formula  space group  case  functional  remark  result  expt.
Ga5Al2As7  Cm  -  PBEsol  -  calculated widest gap in the density of states around EF 0.666 eV; calculated electronic gap between occupied and empty levels 0.666 eV  -
Ge2N8SiSn3  Pm, no. 6  neutral Sn monovacancy (site 1 of 3), 28-atom supercell  r²SCAN+rVV10  -  net μ_spin per cell 4 Bohr magnetons; largest atomic spin magnetic moment 0.674 Bohr magnetons  -
Hg2CuTi-type AlCoCr2  -  (110) facet, t_film = 8.1 Å  PBE  doubtful  surface energy σ 2.46 J/m^2  -
Ge2N4Si  R3m, no. 160  neutral N monovacancy (site 3 of 4), 28-atom supercell  PBE  -  calculated widest gap in the density of states around EF 0.763 eV; calculated electronic gap between occupied and empty levels 0.000 eV  -
ordered Ge0.75Si0.25  P6_3mc, no. 186  (10-10) facet, H-terminated 13.6 Å slab  LDA  -  VBM depth below vacuum 4.45 eV  -
omega-zirconium  P6/mmm, no. 191  -  PBE  -  volume per atom 23.1 A^3/atom  Zr (Im-3m): volume 23.72 Å³/atom (diffraction)
MgZnO2  Cm  La substituting for Mg (site 2 of 3), 1 in 6  PBEsol+D3(BJ)  doubtful: it includes the strain energy of another functional's geometry  energy of substitution 0.52 eV  -
ordered PbSe0.4Te0.6  C2/m, no. 12  (010) facet, t_film = 12.6 Å  revPBE  -  VBM depth below vacuum 4.34 eV  -
hcp yttrium  P6_3/mmc, no. 194  -  PBEsol  -  electronic density of states near the Fermi level (within about 0.4 eV) 1.654 states/eV per atom  -
Al3GePd3Pt  R3, no. 146  -  MACE-MPA-0 (machine-learned potential)  -  ΔEf -0.83 eV atom⁻¹  -
Na2S3Zn2  P2_1/c, no. 14  (010) facet, t_film = 3.5 Å  PET-OMAD-S (machine-learned potential)  -  surface energy σ 0.36 J/m^2  -
ordered GaAs0.2Sb0.8  Imm2, no. 44  (100) facet, t_film = 8.7 Å  WC  -  VBM depth below vacuum 4.55 eV  -
CuNaO  I4/mmm, no. 139  -  r2SCAN  -  ΔEf -1.10 eV atom⁻¹  -
AlBNP  Pmm2, no. 25  -  r2SCAN  -  lattice parameter a 2.802 Å; length of lattice vector b 3.336 Å; lattice parameter c 4.771 Å  -
Sc3InGa2N6  C2  -  PBE  -  conduction-band effective mass 0.56 m0  -
Hg2Mg2Te5Zn  Cm, no. 8  (010) facet, t_film = 6.8 Å  r2SCAN  doubtful: it includes the strain energy of another functional's geometry  surface energy σ 0.28 J/m^2  -
β-NaFeO2-type zinc germanium dinitride  -  (100) facet, t_film = 8.2 Å  PBEsol  -  VBM depth below vacuum 5.58 eV  -
CdF6Sn  R-3, no. 148  -  r2SCAN  -  calculated widest gap in the density of states around EF 4.800 eV; calculated electronic gap between occupied and empty levels 4.800 eV  -
B2 GaCo  Pm-3m  (110) surface, 4.1 Å film  PBEsol  -  work function φ 4.83 eV  -
Cu2GaO4Sc  P-3m1, no. 164  Zn substitutional on Ga, 1 in every 4 substituted  r²SCAN+D3(BJ)  -  net μ_spin per cell 1 Bohr magnetons; largest atomic spin magnetic moment 0.118 Bohr magnetons  -
Al2CoNi  P4/mmm, no. 123  (110) facet, t_film = 8.2 Å  WC  doubtful: it includes the strain energy of another functional's geometry  surface energy σ 1.97 J/m^2  -
ordered Hf0.5Zr0.5O2  P2_1, no. 4  -  PBEsol  -  volume per atom 11.5 A^3/atom  -
A-type scandium(III) oxide  -  (0001) facet, t_film = 16.7 Å  SevenNet-0 (machine-learned potential)  -  surface energy σ 0.39 J/m^2  -
Al3NiPt  P3m1, no. 156  (11-20) facet, t_film = 4.1 Å  r²SCAN+rVV10  doubtful: it includes the strain energy of another functional's geometry  surface energy σ 1.89 J/m^2  -